compound  symmetry  system  method  remark  result  measured
L12 TiPd3  -  under biaxial strain of +1.2% in the (111) plane  r2SCAN  -  volume per atom 15 Å3/atom  unstrained TiPd3 (Pm-3m): volume 13.94 Å³/atom (diffraction)
Mg8SSe7  P3m1  under biaxial strain of -4.5% in the (0001) plane  PBEsol  -  electron effective mass m* 0.20 m₀  -
HfTi7O16  P1  -  r2SCAN  -  volume per atom 11 Å3/atom  -
monoclinic ZrO2  P2_1/c  -  PET-OMat-S (machine-learned potential)  -  volume per atom 12 Å3/atom  volume 11.73 Å³/atom (298 K, diffraction)
C15 NbCo2  Fd-3m  [001] axis strained uniaxially by -3%  PBEsol  -  volume per atom 12 Å3/atom  unstrained NbCo2 (Fd-3m): volume 12.95 Å³/atom (diffraction)
Y4Co4InGa  C2  ferromagnetic  HSE06  -  density of states N(E) averaged over approximately EF ± 0.2 eV 0.420 states/eV per atom; spin polarisation of the electronic states near the Fermi level -18.60 %; maximum spin magnetic moment on a single atom 1.935 μB  -
PbMgSSe  R-3m  -  r2SCAN  -  density 6.081 g/cm³; nearest-neighbor distance averaged over all atoms 2.813 Å; lattice constant a 4.005 Å; lattice parameter c 40.41 Å; ⟨d⟩ from the Mg site to its 6 NNs 2.736 Å  -
CuZrF6  P-3  -  AM05  -  density of states N(E) averaged over approximately EF ± 0.4 eV 0.290 states/eV per atom; spin polarisation of the electronic states near the Fermi level -90.15 %; maximum spin magnetic moment on a single atom 0.720 μB  -
HgZn4S5  I-4  -  HSE06  -  calculated lowest direct band-gap energy E_dir 2.547 eV; hole eff. mass (directional harmonic avg.) 0.376 m₀  -
Sc6CrIr5  Immm  at 1.5 GPa  PBEsol  -  total magnetic moment per atom 0.2 μB per atom  -
MgZn2S2Se  I4mm  -  LDA  -  calculated bandgap 0.0 eV  -
ReZr2S2Se4  P3m1  -  rev-vdW-DF2  -  density of states N(E) averaged over approximately EF ± 0.2 eV 0.369 states/eV per atom  -
HfNbZrS6  R3  -  r2SCAN+rVV10  -  bulk elastic modulus 41 GPa  -
C14H26NiO6  P-1  -  rVV10  -  volume per atom 8 Å3/atom  volume 8.66 Å³/atom (293 K, diffraction)
Al6N5Sb  R3  -  WC  doubtful  hole eff. mass (directional harmonic avg.) 0.684 m₀  -
Na2TlPTe4  I-42m  -  PBEsol  doubtful: it relaxed to a cell whose proportions differ from the given one's by over 8%; without LO-TO splitting  highest-frequency Γ mode without LO–TO splitting 334 cm-1  -
Ni4Co4Si3Ge  Pm  on the lattice of Pt4Co4Si3Ge  PBEsol  -  density of states N(E) averaged over approximately EF ± 0.4 eV 0.890 states/eV per atom; spin polarisation of the electronic states near the Fermi level -31.21 %; maximum spin magnetic moment on a single atom 0.744 μB  -
Hg3Mg5S7Se  P3m1  -  B1WC  -  calculated bandgap 1.6 eV  -
BaNi2Zn3  Cmcm  -  PBEsol  -  density of states N(E) averaged over approximately EF ± 0.4 eV 0.578 states/eV per atom  -
VAu  P4/mmm  -  LDA  -  density of states N(E) averaged over approximately EF ± 0.2 eV 1.323 states/eV per atom; Fermi velocity averaged over the Fermi surface 3.344 10⁵ m/s  -
YCuO3  R-3c  under biaxial strain of -0.8% in the (0001) plane  PBEsol  -  density of states N(E) averaged over approximately EF ± 0.2 eV 0.234 states/eV per atom; strain energy Es 1.651 meV atom⁻¹; average of the two in-plane principal stresses (tension taken as positive) -2.744 GPa  -
N  C2/m  at 1.5 GPa  r2SCAN+D3(BJ)  -  electron effective mass m* 1.62 m₀  -
Cr2Rh2C  R-3m  -  r2SCAN  -  volume per atom 11 Å3/atom  -
Cu4ZnCdSn2S8  C2  -2% biaxial strain in the (001) plane  r2SCAN  -  calculated bandgap 0.4 eV  -
LaLi5  F-43m  -  r2SCAN  -  formation energy from the elements 0.1 eV atom⁻¹  -
Cr4ZrSe8  P-3m1  +2.25% biaxial strain in the (0001) plane, other dimensions held  HSE06  -  calculated bandgap 0.0 eV  -
CsBaP  F-43m  -  BLYP  without LO-TO splitting  highest-frequency Γ mode without LO–TO splitting 145 cm-1  -
MnGa2SbO8  Cmmm  at 10 GPa  HSEsol  -  maximum spin magnetic moment on a single atom 2.554 μB  -
Ni3GeSi2  Pmm2  -  PET-OMat-S (machine-learned potential)  doubtful; without LO-TO splitting  highest-frequency Γ mode without LO–TO splitting 412 cm-1  -
HfNi2Si2  I4/mmm  +1% uniaxial strain along [110]  HSE06  -  density of states N(E) averaged over approximately EF ± 0.2 eV 0.318 states/eV per atom  -
CaCuO2  Cmmm  -  MACE-MPA-0 (machine-learned potential)  -  volume per atom 12 Å3/atom  -
BeMg2SSe2  Imm2  -  PBEsol  -  electron effective mass m* 0.24 m₀  -